DFT-LDA run on Cu3 Ta1 (Fm-3m, no. 225) finished: density of states N(E) averaged over approximately EF ± 0.2 eV = 0.370 states/eV per atom, average band velocity magnitude at EF = 4.609 10⁵ m/s
OFR2 run on lead sulphide (P6_3mc, no. 186), at the lattice parameters of PbSe finished: computed Eg = 0.43 eV [experimental value: unstrained PbS (phase not stated): band gap 0.4 eV (195 K)]
HSE06 hybrid DFT run on FePdAs (P4/nmm), on the lattice of FePdP finished: density of states N(E) averaged over approximately EF ± 0.2 eV = 0.317 states/eV per atom, near-EF spin polarization = 26.21 %, maximum atom-resolved spin moment = 2.198 μ_B
v2-sregTM run on C8H5ClN2O6 (P-1, no. 2) finished: computed Eg = 2.66 eV
EAM (force field) run on CoAl6 (R-3m) finished: elastic constant C44 = 29.63 GPa, Poisson's ratio (Voigt–Reuss–Hill average) = 0.314, aggregate compressional wave velocity VP = 5.968 km s⁻¹, transverse sound velocity vt of the polycrystalline aggregate = 3.107 km s⁻¹, Debye temperature ΘD from the average sound velocity = 412.5 K
MS-B86bl run on Al1 Ga1 In2 S4 (P1, no. 1) (remark: doubtful: it includes the strain energy of another functional's geometry) finished: energy relative to the C2 ordering with 100% unlike pairs = -0.446 meV atom⁻¹
GGA-PBEsol run on Pd2Sn3 (P63/mmc), -4.5% biaxial strain in the (10-10) plane finished: average volume per atom = 20.5 Å³/atom
rev-vdW-DF2 run on C28H14Cl2N4 (P-1, no. 2), +0.75% biaxial strain parallel to (001) finished: average volume per atom = 10.9 Å³/atom [experimental value: unstrained C28H14Cl2N4 (P-1): volume 11.19 Å³/atom (274 K, diffraction)]
OFR2 run on Be1 Fe2 Si1 (Fm-3m, no. 225) finished: formation energy from the elements = -0.34 eV per atom
r2SCAN meta-GGA run on Ag1 Al3 (P6_3/mmc, no. 194), at the lattice parameters of RuAl3 finished: density of states N(E) averaged over approximately EF ± 0.2 eV = 0.428 states/eV per atom, elastic constant C11 = 173.0 GPa, elastic constant C12 = 233.8 GPa, elastic constant C13 = 101.4 GPa, elastic constant C33 = 182.1 GPa, elastic constant C44 = 3.33 GPa
GGA-PBEsol run on Ca2IrNi3P4 (P-4m2) finished: average volume per atom = 14.4 Å³/atom
mBEEF run on D019 Fe3Ge (P6_3/mmc, no. 194), UUDD spin arrangement (remark: doubtful) finished: energy relative to the FM-initialized state = 91.69 meV per Fe atom
GGA-PBEsol run on Ba4 Si1 Sn8 Tl1 Zn6 (I-42m, no. 121) finished: formation energy from the elements = -0.40 eV per atom
GGA-PBEsol run on L12 TiPd3 (Pm-3m) finished: average volume per atom = 14.4 Å³/atom [experimental value: volume 13.94 Å³/atom (diffraction)]
r²SCAN+D3(BJ) run on C4 F6 (R-3m, no. 166), +1% biaxial strain parallel to (0001) finished: average volume per atom = 13.9 Å³/atom
SevenNet-0 (machine-learned potential) run on Li1 Rh1 Sb1 Sc1 (F-43m, no. 216) (remark: without LO-TO splitting) finished: maximum zone-center phonon frequency (no LO-TO splitting) = 348 cm-1